Within r2SCAN meta-GGA, Ti3Nb3C4 (P3m1) is found to have a mean atomic volume of 13.0 Å^3/atom.
Within DFT (PBEsol), RuPdPt6Ge4 (Pm) is found to have a mean atomic volume of 14.9 Å^3/atom.
When unstrained TiSi2 (Fddd) is measured, the volume is 14.14 Å³/atom (diffraction). C40 TiSi2 (P6222) (-2% biaxial strain in the (10-10) plane) was studied in r2SCAN+D3(BJ), where its mean atomic volume equals 13.2 Å^3/atom.
Sr<sub>5</sub>N<sub>2</sub>Se<sub>2</sub> (C2/m) (at p = 6 GPa) was studied in r2SCAN meta-GGA, where its mean atomic volume equals 23.8 Å^3/atom.
MoZr<sub>4</sub>N<sub>4</sub> (I4/m) was studied in r2SCAN meta-GGA, where its mean atomic volume equals 12.8 Å^3/atom.
Ba<sub>2</sub>PVN<sub>4</sub> (P4mm) was studied in DFT (PBEsol), where its mean atomic volume equals 14.7 Å^3/atom.
Within rev-vdW-DF2, HRhS<sub>2</sub> (Pmn2<sub>1</sub>) is found to have a mean atomic volume of 15.9 Å^3/atom.
Within r2SCAN meta-GGA, Pb<sub>5</sub>S<sub>2</sub>Se<sub>2</sub>Te (R3m) is found to have a mean atomic volume of 29.3 Å^3/atom.
Within DFT (PBEsol), Sn<sub>3</sub>STe<sub>2</sub> (Cm) is found to have a mean atomic volume of 28.4 Å^3/atom.
Within SG4, AgSbSe (Pnma) is found to have a mean atomic volume of 28.4 Å^3/atom.
Experimentally, SrC2 (I4/mmm) has a volume of 19.09 Å³/atom (diffraction). SrC<sub>2</sub> (P-1) was studied in PET-OMAD-S (machine-learned potential), where its mean atomic volume equals 18.9 Å^3/atom.
Within TPSS, SnGe<sub>2</sub>O<sub>6</sub> (P-31m) is found to have a mean atomic volume of 10.5 Å^3/atom.